Sc2InC in P63/mmc / PBEsol / V/N 18.1 Å³/atom
Li3PbBi3Te7 in R3 / r2SCAN / V/N 31.2 Å³/atom
Ni2Ir in Cmcm / r2SCAN / V/N 12.0 Å³/atom
In3S4 in P-43m / r2SCAN / V/N 27.8 Å³/atom; vs experimental value: In3S4 (Fd-3m): volume = 22.02 Å³/atom (diffraction)